{"formula": "β-lithium aluminide", "sg": "Fd-3m, no. 227", "case": "ε_biax = +1% in the (111) plane", "xc": "MACE-MPA-0 (machine-learned potential)", "strain-induced change in total energy [meV per atom]": 1.285, "average in-plane stress (σ_xx + σ_yy)/2 (tensile > 0) [GPa]": 1.266}
{"formula": "ordered Zr0.5Ti0.5Cu", "sg": "P4mm, no. 99", "xc": "PBE", "DOS within ~0.4 eV of E_F [states/eV per atom]": 1.107, "spin polarization near the Fermi level [%]": 0.06, "largest on-site spin moment [Bohr magnetons]": 0.682}
{"formula": "trigonal elemental selenium", "case": "ε_biax = +2% in the (0001) plane", "xc": "r2SCAN+D3(BJ)", "strain-induced change in total energy [meV per atom]": 0.211, "average in-plane stress (σ_xx + σ_yy)/2 (tensile > 0) [GPa]": 0.393}
{"formula": "SnWO5", "sg": "I4mm", "xc": "LDA+U", "electron effective mass [m0]": 1.34}
{"formula": "full-Heusler Co2ZrGa", "sg": "Fm-3m", "xc": "PBEsol", "elastic stiffness constant C12 [GPa]": 143.5, "elastic stiffness constant C44 [GPa]": 91.01, "largest on-site spin moment [Bohr magnetons]": 0.560, "polycrystalline Poisson's ratio ν (Hill average)": 0.316, "polycrystalline longitudinal sound velocity [km s⁻¹]": 5.744, "transverse acoustic velocity v_T in polycrystalline form [km s⁻¹]": 2.979}
{"formula": "Ta11V2Fe6Co7", "sg": "R-3m, no. 166", "xc": "PBE", "mean atomic volume [Å^3/atom]": 13.9}
{"formula": "θ-aluminum(III) oxide", "sg": "C2/m, no. 12", "xc": "AM05", "theoretical minimum direct energy gap [eV]": 4.739, "experimental value": "Al2O3 (sapphire, R-3c): band gap 9.0 eV"}
{"formula": "La2SSe2", "sg": "P-6m2, no. 187", "xc": "HSE06@PBE", "theoretical minimum direct energy gap [eV]": 2.425}
{"formula": "Ti2SiGeO8", "sg": "Imm2, no. 44", "case": "ε_biax = -2% in the (001) plane", "xc": "PBEsol", "strain-induced change in total energy [meV per atom]": 9.430, "average in-plane stress (σ_xx + σ_yy)/2 (tensile > 0) [GPa]": -8.224}
{"formula": "ordered Hf0.5Ti0.5S2", "sg": "Pc, no. 7", "xc": "PET-OMat-S (machine-learned potential)", "lowest Γ-point phonon frequency excluding acoustic modes (imaginary reported as negative) [1/cm]": 76.93}
{"formula": "B3As3N8", "sg": "Pm, no. 6", "case": "in the unit cell of B3V3N8", "xc": "LDA", "theoretical minimum direct energy gap [eV]": 0.963}
{"formula": "HgZnSSe", "sg": "Pmm2, no. 25", "xc": "GW (G0W0@PBE)", "theoretical minimum direct energy gap [eV]": 0.704}
{"formula": "Cd4S2SeTe", "sg": "Cm, no. 8", "xc": "SevenNet-0 (machine-learned potential)", "Voigt–Reuss–Hill shear modulus [GPa]": 12.05, "polycrystalline Young's modulus (Hill) [GPa]": 33.03}
{"formula": "MgZnSn2O6", "sg": "R3, no. 146", "xc": "r2SCAN", "remark": "doubtful: it includes the strain energy of another functional's geometry", "formation enthalpy [eV/atom]": -2.05}
{"formula": "wurtzite GaAs", "sg": "P63mc", "case": "-2.25% uniaxial strain along [11-20], other dimensions held", "xc": "LDA", "lowest Γ-point phonon frequency excluding acoustic modes (imaginary reported as negative) [1/cm]": 51.85}
{"formula": "C54 TiSi2", "sg": "Fddd", "case": "-0.8% biaxial strain in the (010) plane", "xc": "PBEsol", "theoretical E_g [eV]": 0.00, "experimental value": "unstrained TiSi2 (Fddd): band gap 0 eV (a metal, no gap)"}
{"formula": "Sr2TiMnSe6", "sg": "Fm-3m", "xc": "PBE", "magnetic moment [μ_B/atom]": 0.37}
{"formula": "Ni2PI", "sg": "Cm, no. 8", "case": "ε_biax = +2.4% in the (001) plane", "xc": "PBE", "unit cell dimension a [Å]": 6.678, "cell parameter along the b axis [Å]": 3.803, "cell length c [Å]": 5.988, "crystallographic density D_x [g/cm3]": 6.096, "mean distance to the closest neighbouring atom [Å]": 2.345, "minimum distance from I to its nearest neighbors [Å]": 2.534}
{"formula": "Si4Ge3C", "sg": "Pm, no. 6", "xc": "PBE", "formation enthalpy [eV/atom]": 0.30}
{"formula": "gallium monosulfide", "case": "two-dimensional (2D) nanosheet, biaxial strain ε_∥ = -1.2%", "xc": "PBE", "lowest Γ-point phonon frequency excluding acoustic modes (imaginary reported as negative) [1/cm]": 69.37}
{"formula": "PtPd2Ni3Si3", "sg": "Amm2, no. 38", "case": "ε_biax = +1.6% in the (010) plane", "xc": "PET-OMAD-S (machine-learned potential)", "strain-induced change in total energy [meV per atom]": 4.514, "average in-plane stress (σ_xx + σ_yy)/2 (tensile > 0) [GPa]": 3.510}
{"formula": "CoVSe4", "sg": "Cmmm, no. 65", "case": "under 7.5 GPa pressure", "xc": "BLYP", "mean atomic volume [Å^3/atom]": 19.7}
{"formula": "LiBa3VO6", "sg": "R-3c", "xc": "PBE+U", "largest on-site spin moment [Bohr magnetons]": 0.000}
{"formula": "KLiTe", "sg": "P4/nmm", "case": "+3% biaxial strain in the (001) plane", "xc": "rev-vdW-DF2", "remark": "doubtful", "directionally averaged hole effective mass (harmonic mean) [m0]": 0.532}
{"formula": "TeO2", "sg": "P42/mnm", "xc": "SCAN", "remark": "doubtful", "DOS within ~0.2 eV of E_F [states/eV per atom]": 0.043}
{"formula": "Pd6GeSi2", "sg": "P-62m, no. 189", "case": "ε_biax = +2% in the (0001) plane", "xc": "r2SCAN", "remark": "doubtful", "strain-induced change in total energy [meV per atom]": 2.483}
{"formula": "CdCu3S4", "sg": "P3m1", "xc": "PBEsol", "formation enthalpy [eV/atom]": -0.25}
{"formula": "W3CrO12", "sg": "Pmmm", "case": "on the lattice of W3MoO12", "xc": "PBE", "remark": "doubtful", "DOS within ~0.4 eV of E_F [states/eV per atom]": 0.392}
{"formula": "NaCl-type rubidium bromide", "xc": "LDA", "directionally averaged hole effective mass (harmonic mean) [m0]": 1.249}
{"formula": "PtSSe", "sg": "P63mc, no. 186", "xc": "rev-vdW-DF2", "remark": "doubtful: it includes the strain energy of another functional's geometry", "total energy with respect to the P3m1 configuration with 25% unlike-atom pairs [meV per atom]": 0.564}
{"formula": "W2Pt", "sg": "Fm-3m", "xc": "LDA", "mean atomic volume [Å^3/atom]": 17.8}
{"formula": "β-molybdenum digermanide", "case": "ε_biax = +0.5% in the (001) plane", "xc": "PET-MAD-S 1.6 (machine-learned potential)", "lowest Γ-point phonon frequency excluding acoustic modes (imaginary reported as negative) [1/cm]": 178.3}